DFT results

compound, space group, method, result, expt.
hexagonal La2O3, P-3m1, PBE0, lattice constant a 3.921 Å; c-axis length 6.137 Å, a = 3.94 Å (hP5)
eulytite (Bi₄O₁₂Si₃), -, AM05, lattice constant a 10.345 Å, a = 10.287 Å (diffraction)